First-principles data

FeAlNP (P3m1), on the lattice of FeAlNAs by DFT-HSE06 -> largest spin moment on one atom 3.972 μB
CdCu₃O₄ (No. 156) by HSE03 -> largest spin moment on one atom 0.781 μB
ilmenite-type NiMnO₃ (No. 148) by DFT (LDA) -> largest spin moment on one atom 2.262 μB [measured: ordered moment 2.2 μB (for Mn, neutron diffraction)]
perovskite TiFeO3 (Pnma) by DFT-PBEsol -> largest spin moment on one atom 3.342 μB, energy relative to the R-3 structure 104.0 meV/atom [measured: TiFeO3 (ilmenite, R-3): ordered moment 4 μB (for Fe)]
Hf₄NiP (No. 124) by DFT-PBE -> largest spin moment on one atom 0.000 μB
Eu3STe2 (P-3m1) by DFT-HSE06 -> largest spin moment on one atom 6.932 μB
VTaO4 (P-4m2) by DFT-PBEsol -> largest spin moment on one atom 1.785 μB
rutile FeF₂ (No. 136), at the lattice parameters of MnF₂ by DFT-PBEsol -> largest spin moment on one atom 3.507 μB [measured: unstrained FeF2 (rutile, P42/mnm): ordered moment 3.93 μB (single crystal, for Fe, high-energy nonresonant magnetic x-ray diffraction)]
NbV₃Se₈ (No. 12) by HSEsol -> largest spin moment on one atom 1.711 μB
Ba₅Ni₂CrO₁₀ (No. 139) by DFT-r2SCAN -> largest spin moment on one atom 2.490 μB
MnSe (No. 119), (110)-plane biaxial strain: -3.6% by WC -> largest spin moment on one atom 3.872 μB, energy relative to the unstrained cell 7.054 meV/atom, mean in-plane stress, positive in tension -1.251 GPa
MoVS2Se2 (P3m1) by PBE+D3(BJ) -> largest spin moment on one atom 0.730 μB
corundum V₂O₃, sheared by +4.5% between the [11-20] and [1-100] axes by DFT-PBEsol -> largest spin moment on one atom 1.014 μB, energy relative to the unstrained cell 6.026 meV/atom, shear stress 4.502 GPa [measured: unstrained V2O3 (R-3c): ordered moment 1.2 μB (for V)]
NaCoW₂O₈ (No. 13) by DFT-r2SCAN -> largest spin moment on one atom 3.040 μB
RbVOF₄ (No. 62) by DFT-r2SCAN -> largest spin moment on one atom 0.000 μB
Na₂VAlO₄ (No. 12), ferromagnetic configuration by DFT-r2SCAN -> largest spin moment on one atom 1.535 μB